DFT results

YBO3 (space group Pm-3m)
functional: PBEsol
enthalpy of formation: -2.5 eV atom⁻¹

Li2AgBi (space group Cmcm)
functional: MACE-MPA-0 (machine-learned potential)
enthalpy of formation: -0.3 eV atom⁻¹

AlTaO4 (space group P1)
functional: LDA
remark: doubtful: it includes the strain energy of another functional's geometry
enthalpy of formation: -3.2 eV atom⁻¹

NaVS2 (space group P-3m1)
functional: MACE-MPA-0 (machine-learned potential)
enthalpy of formation: -1.0 eV atom⁻¹

PdPtNi2O4 (space group C2/m)
functional: LDA
enthalpy of formation: -1.0 eV atom⁻¹

RbSn2AsBr2 (space group P-6m2)
functional: rev-vdW-DF2
enthalpy of formation: -0.9 eV atom⁻¹

GeSiO4 (space group F-43m)
functional: PBE
enthalpy of formation: -2.1 eV atom⁻¹

Y3Ag2AuMg3 (space group Amm2)
functional: r2SCAN+rVV10
remark: doubtful: it includes the strain energy of another functional's geometry
enthalpy of formation: -0.2 eV atom⁻¹

B2 PdAl
functional: PBEsol
enthalpy of formation: -0.9 eV atom⁻¹
experiment: PdAl (phase not stated): formation enthalpy = -0.846 eV/atom (298 K)

Hf2S3Se (space group P3m1)
functional: MACE-MPA-0 (machine-learned potential)
remark: doubtful: it includes the strain energy of another functional's geometry
enthalpy of formation: -1.5 eV atom⁻¹

Ga8Te2Se5S (space group P3m1)
functional: PET-MAD-S 1.6+D3(BJ) (machine-learned potential)
enthalpy of formation: -0.6 eV atom⁻¹

SbB5N6 (space group R32)
functional: PBE+D3(BJ)
enthalpy of formation: -0.4 eV atom⁻¹

Cu2FeSnSe4 (space group I-42m)
functional: PBEsol
enthalpy of formation: -0.2 eV atom⁻¹
experiment: formation enthalpy = -254 kJ/mol, or -0.329 eV/atom (298.15 K, calorimetry of direct synthesis from the elements)

TiNbCN (space group P4/mmm)
functional: PET-OMAD-S (machine-learned potential)
enthalpy of formation: -1.2 eV atom⁻¹

PtCuAlAs (space group Pmn21)
functional: MACE-MPA-0 (machine-learned potential)
remark: doubtful: it relaxed to a cell whose proportions differ from the given one's by over 8%
enthalpy of formation: -0.3 eV atom⁻¹

CsInMoS4 (space group F-43m)
functional: PET-OMat-S (machine-learned potential)
enthalpy of formation: -0.5 eV atom⁻¹

AlB7N8 (space group Imm2)
functional: PET-OMat-S (machine-learned potential)
remark: doubtful: it includes the strain energy of another functional's geometry
enthalpy of formation: -1.0 eV atom⁻¹

Pb2NiN2 (space group I4/mmm)
functional: PBEsol
remark: doubtful: it includes the strain energy of another functional's geometry
enthalpy of formation: 0.6 eV atom⁻¹

AgAl3 (space group C2/m), initial structure: P-1
functional: WC
enthalpy of formation: 0.0 eV atom⁻¹

InGaPSb (space group Pmm2)
functional: PBEsol
enthalpy of formation: -0.1 eV atom⁻¹

PbSnSe2Te (space group R3m)
functional: r2SCAN+rVV10
remark: doubtful: it includes the strain energy of another functional's geometry
enthalpy of formation: -0.4 eV atom⁻¹

Zr5Nb3 (space group Pm)
functional: r2SCAN
remark: doubtful: it includes the strain energy of another functional's geometry
enthalpy of formation: 0.2 eV atom⁻¹

MnFeGe4 (space group I422)
functional: MACE-MPA-0 (machine-learned potential)
enthalpy of formation: 0.0 eV atom⁻¹

Fe2SbO5 (space group I41/amd)
functional: PBEsol
enthalpy of formation: -1.1 eV atom⁻¹

Rb2AuGaF6 (space group Fm-3m)
functional: MS2
remark: doubtful: it includes the strain energy of another functional's geometry
enthalpy of formation: -2.1 eV atom⁻¹

LiGaO2 (space group P63/mmc)
functional: vdW-DF-C09
enthalpy of formation: -2.0 eV atom⁻¹

WO3 (space group P1)
functional: rSCAN
remark: doubtful: it includes the strain energy of another functional's geometry
enthalpy of formation: -2.3 eV atom⁻¹
experiment: WO3 (P21/c): formation enthalpy = -842.9 kJ/mol, or -2.184 eV/atom

Hf2ZrSiO8 (space group Pmm2)
functional: PBE
enthalpy of formation: -2.9 eV atom⁻¹

Cd2SSe (space group R-3m)
functional: PBE
enthalpy of formation: -0.5 eV atom⁻¹

NaCuO2 (space group P4/mmm)
functional: r2SCAN
enthalpy of formation: -0.9 eV atom⁻¹

Rb3KCr2F12 (space group P-4m2)
functional: PBE+U
enthalpy of formation: -3.0 eV atom⁻¹

InAl3O6 (space group R3)
functional: PBE
remark: doubtful: it includes the strain energy of another functional's geometry
enthalpy of formation: -2.5 eV atom⁻¹